Computed values

compound, symmetry, functional, incompressibility [GPa], observed
otavite (CdCO3), -, "PET-OMAD, Reuss's bound at 300 K, on a structure that the potential relaxed and DFT didn't", 92, bulk modulus = 97 GPa
chalcopyrite AgGaS2, -, DFT-HSE06, 65, "bulk modulus = 60 GPa (give or take 8, by high-pressure x-ray diffraction)"
B2 CuZn, -, RPBE, 102, "bulk modulus = 116.2 GPa (298 K, adiabatic)"
RhSb3, Im-3, vdW-DF-cx, 98, bulk modulus = 95 GPa (skutterudite)